First-principles data

PBEsol run on AuSn4, (010)-oriented film, about 12 Å thick, with Ge for the outermost Sn finished: computed bandgap energy = 0.00 eV
HSE06 run on CsRb4F5 [C2/m], (100) surface, 11.6 Å film finished: computed bandgap energy = 5.42 eV
HSE06 run on cubic IrCoCuAl [F-43m], (110) face, 6.2 Å film finished: computed bandgap energy = 0.00 eV
HSE12s run on rhombohedral SrZrPI [R3m], (11-20) face, 4.0 Å film finished: computed bandgap energy = 0.17 eV
HSE06 run on trigonal KBiS2 [P-3m1], (10-10) face, 10.5 Å film finished: computed bandgap energy = 2.23 eV; vs observed: bulk KBiS2 (R-3m): band gap = 1.55 eV (powder, diffuse reflectance)
HSE06 run on hexagonal Pt3Pd [P6_3/mmc], (0001) face, 4.6 Å film finished: computed bandgap energy = 0.00 eV
PBEsol run on hexagonal Ag3ZnIn3 [P6_3/mmc], (0001) face, 8.9 Å film finished: computed bandgap energy = 0.00 eV
r2SCAN run on tetragonal Ti3Zn2Ga [P4/mmm], (110) face, 7.9 Å film finished: computed bandgap energy = 0.00 eV
HSE12s run on tetragonal VCr8 [I4/mmm] finished: computed bandgap energy = 0.00 eV
HSE06 run on La4Cu8Ge2SbP5 [Fmm2] finished: computed bandgap energy = 0.00 eV
HSE06 run on δ-YH2 [Fm-3m] finished: computed bandgap energy = 0.00 eV
PBEsol run on triclinic CsInBr3 [P-1], (010) face, 22.5 Å film finished: computed bandgap energy = 2.68 eV